hybrid DFT (HSE06) gives PdCu4Sb (F-43m) an E_f of -0.10 eV atom⁻¹.

PET-OMAD-S (machine-learned potential) gives tetragonal Be2SnGeP4 (I-4) an E_f of -0.25 eV atom⁻¹.

DFT (r2SCAN) predicts that V6PdSi (Pm-3) has an E_f of -0.30 eV atom⁻¹.

DFT (LDA) predicts that RbCaH2F (P4/mmm) has an E_f of -1.58 eV atom⁻¹.

DFT (r2SCAN) gives SrNb2Cu2 (I4/mmm) an E_f of 0.34 eV atom⁻¹.

hybrid DFT (HSE06) gives trigonal lithium iridium sulfide LiIrS2 (P-3m1) an E_f of -0.92 eV atom⁻¹.

DFT-PBEsol predicts that orthorhombic lanthanum silicide La2Si (Cmcm) has an E_f of -0.48 eV atom⁻¹.

DFT-PBEsol gives AgInGa4Te4Se4 (P-42m) an E_f of -0.35 eV atom⁻¹.

PET-OMat-S (machine-learned potential) gives monoclinic barium cobalt nickel germanide Ba6CoNi2Ge3 (Cm) an E_f of -0.30 eV atom⁻¹.

DFT (LDA) predicts that trigonal scandium yttrium nitride Sc2YN3 (P-3m1) has an E_f of -2.22 eV atom⁻¹.

AM05 predicts that cubic rhodium nickel arsenide RhNiAs (F-43m) has an E_f of -0.33 eV atom⁻¹.

rVV10 predicts that rhombohedral Cu2SiCl6 (R3) has an E_f of -0.87 eV atom⁻¹.

DFT (LDA) predicts that trigonal hafnium platinum titanium sulfide HfPtTi2S8 (P3m1) has an E_f of -1.28 eV atom⁻¹.

SCAN+rVV10 gives tetragonal KNaCdSnS4 (I-4) an E_f of -1.01 eV atom⁻¹.

RPA@r2SCAN gives IrTeCl (P3m1) an E_f of -0.38 eV atom⁻¹.

WC gives monoclinic Li2Ga2SSe3 (C2) (remark: doubtful: it includes the strain energy of another functional's geometry) an E_f of -0.92 eV atom⁻¹.

DFT (LDA) predicts that rhombohedral Nb4Ru intermetallic (R-3m) has an E_f of -0.17 eV atom⁻¹.

r2SCAN+D3(BJ)+SOC predicts that tetragonal silver mercury gallium sulfide AgHg2GaS4 (I-42m) has an E_f of -0.49 eV atom⁻¹.

SCAN+rVV10 predicts that rhombohedral Ga4P3As (R-3m) has an E_f of 0.01 eV atom⁻¹.

r2SCAN-L predicts that rhombohedral zirconium chromium nitride Zr2CrN (R-3m) (remark: doubtful: it includes the strain energy of another functional's geometry) has an E_f of -0.70 eV atom⁻¹.

RPA@r2SCAN gives rhombohedral tantalum niobium carbide TaNbC2 (R3m) (remark: doubtful: it includes the strain energy of another functional's geometry) an E_f of -0.64 eV atom⁻¹.

DFT (LDA) gives cubic TiTaNbAl intermetallic (F-43m) an E_f of -0.14 eV atom⁻¹.

MS-B86bl predicts that NbWTiC3 (Amm2) has an E_f of -0.10 eV atom⁻¹.

PET-OMAD-S (machine-learned potential) predicts that rhombohedral BaPtZnIn intermetallic (R3m) has an E_f of -0.51 eV atom⁻¹.

r2SCAN+SOC predicts that orthorhombic In3AlP2Sb2 (Pmm2) has an E_f of -0.30 eV atom⁻¹.

rVV10 gives monoclinic Cd5HgS4Se2 (C2) an E_f of -0.52 eV atom⁻¹.

DFT (LDA) predicts that TlCu3S2 (C2/m) (remark: doubtful: it includes the strain energy of another functional's geometry) has an E_f of -0.23 eV atom⁻¹. Measurements on TlCu3S2 (C2/m) find a formation enthalpy of -159 kJ/mol (298 K, EMF).

DFT-PBEsol gives Sc3Ni2Pt (P-3m1) an E_f of -0.75 eV atom⁻¹.

DFT (r2SCAN) predicts that trigonal cadmium mercury zinc telluride CdHg3Zn4Te8 (P3m1) has an E_f of -0.40 eV atom⁻¹.

DFT (LDA) gives LaTi2SnC (P4/mmm) (remark: doubtful: it includes the strain energy of another functional's geometry) an E_f of -0.22 eV atom⁻¹.

hybrid DFT (HSE06) gives monoclinic magnesium tin telluride MgSn5Te6 (C2/m) (remark: doubtful: it includes the strain energy of another functional's geometry) an E_f of -0.38 eV atom⁻¹.

PET-OMat-S (machine-learned potential) gives cubic Ge5SiN8 (F-43m) an E_f of -0.12 eV atom⁻¹.